Calculated properties

Task: estimate the MACE-MPA-0 (machine-learned potential) result for infinite-layer SrCuO2 in P4/mmm, No. 123 (remark: without LO-TO splitting).
Answer: top zone-centre optical mode 482 1/cm
In experiments on SrCuO2 (Cmcm), the highest zone-centre phonon is 580 cm⁻¹ (single crystal, polarized far-infrared reflectivity fit).

Task: estimate the SCAN+rVV10 result for Au3AsSe4 in P-43m, No. 215.
Answer: density of states within about 0.2 eV of the Fermi energy 0.503 states/eV per atom